DFT results

Ba2Sr2O3 (Cmm2) / r²SCAN / reciprocal of the direction-averaged inverse hole effective mass: 0.922 m_0 / ω_max(Γ) of the simulation cell: 348.3 cm-1 / mixing enthalpy with respect to P-43m Ba4O3 and P-43m Sr4O3: 9.272 meV per atom
aluminum arsenide (AlAs), uniaxial strain ∥ [110]: +3% / r²SCAN / energy difference ΔE with respect to the unstrained lattice: 7.182 meV per atom / uniaxial stress (tension positive): 3.310 GPa
AgMnSe2 (I-42d) / DFT-LDA (remark: not the ground state) / density of states N(E) averaged over approximately E_F ± 0.2 eV: 0.669 states/eV per atom / largest local magnetic moment (spin contribution): 2.840 μ_B
ordered AlP0.5As0.5 (P-4m2), biaxially strained by -3% in the (110) plane / r²SCAN / atomic volume: 20.9 Å^3/atom
As4Se4IBr3 (Cm) / HSE06+D3(BJ) (remark: doubtful) / conduction-band effective mass: 0.24 m_0
LaZnAs (P6_3/mmc) / optPBE-vdW / atomic volume: 23.3 Å^3/atom
Mo3Al (Immm) / SG4 / atomic volume: 15.1 Å^3/atom
FeCd2Ag (P4/mmm), biaxially strained by +3% in the (001) plane, cell otherwise fixed / HSE / density of states N(E) averaged over approximately E_F ± 0.2 eV: 0.333 states/eV per atom / DOS spin polarization near E_F: -29.86 % / largest local magnetic moment (spin contribution): 3.457 μ_B / energy difference ΔE with respect to the unstrained lattice: 15.16 meV per atom / average in-plane stress (tensile positive): 3.903 GPa
ordered Sn0.8Ge0.2S (I4) / HSE / calculated E_g: 0.66 eV
La2Sc2AlN5 (R3m) / BEEF-vdW / calculated E_g: 0.15 eV
Nb2MoPt (Fm-3m) / SevenNet-l3i5 (machine-learned potential) / atomic volume: 16.8 Å^3/atom
ordered Zr0.5Ti0.5Ni3 (Cmmm) / HSE / density of states N(E) averaged over approximately E_F ± 0.4 eV: 0.437 states/eV per atom / ω_max(Γ) of the simulation cell: 257.1 cm-1 / mixing enthalpy with respect to I4/mmm TiNi3 and I4/mmm ZrNi3: 14.27 meV per atom
AgC2SeSO6F6 (P1) / DFT-LDA / density of states N(E) averaged over approximately E_F ± 0.4 eV: 0.153 states/eV per atom
GaAu2Sb (R-3m) / GGA-PBEsol / bulk elastic modulus: 98 GPa
Sr2CaSnTe2Se2 (P2/m) / r²SCAN / E_form: -1.64 eV atom⁻¹
TiAuZnGa (Pmmm) / r²SCAN / atomic volume: 15.6 Å^3/atom
BaIn2O4 (P6_322) / r²SCAN / atomic volume: 19.3 Å^3/atom [measured: BaIn2O4 (P21/c): volume = 14.68 Å³/atom (diffraction)]
L12 ZrRh3 (Pm-3m), biaxially strained by +3.6% in the (111) plane / r²SCAN / minimum optical phonon frequency ω_min at the Γ point (imaginary modes negative): 114.2 cm-1
CsRb3AuI2Cl (Pm) / r²SCAN / ρ: 3.914 g cm⁻³ / average nearest-neighbor distance: 3.495 Å / cell length a: 8.807 Å / cell length b: 5.069 Å / lattice parameter c: 8.819 Å / angle β between the conventional lattice vectors a and c: 109.3 degrees
MgCd2BeSSe3 (Pm) / HSE / calculated E_g: 2.10 eV
SrCa3Pb6Ga2 (R3m) / r²SCAN / E_form: -0.36 eV atom⁻¹
Pb3SnSe3S (Cm) / GGA-PBEsol / atomic volume: 27.1 Å^3/atom
La2CuZnSi2 (P-6m2) / r²SCAN / atomic volume: 22.1 Å^3/atom
Mo2TiSi3 (Amm2), uniaxial strain ∥ [010]: -1.5% / MACE-MPA-0 (machine-learned potential) (remark: without LO-TO splitting) / top zone-centre optical mode: 368 cm-1
NaTlI2 (R3m) / GGA-PBEsol / ε(0): 12.6
BeCd4STe4 (Imm2) / r²SCAN / atomic volume: 30.2 Å^3/atom
Pd8Te (I4/mmm), uniaxial strain ∥ [001]: -1% / r²SCAN / cell length a: 8.355 Å / lattice parameter c: 4.011 Å / ρ: 11.61 g cm⁻³ / average nearest-neighbor distance: 2.770 Å / shortest Pd nearest-neighbour distance: 2.763 Å / longest Pd–X distance (X = first-shell neighbor): 2.826 Å
V2Al (Cmcm) / HISS (remark: without LO-TO splitting) / top zone-centre optical mode: 396 cm-1
ZrTaAlC (P6_3mc) / r²SCAN / E_form: -0.71 eV atom⁻¹
LiGaSe2 (P-4m2) / r2SCAN50 / calculated E_g (direct): 5.026 eV [measured: LiGaSe2 (Pna21): band gap = 3.57 eV]
LaHfRh2 (P4/mmm) / SG4 / Debye temperature derived from elastic moduli: 218.7 K
CsGaS2 (C2) / DFT-LDA (remark: doubtful) / E_form: -1.22 eV atom⁻¹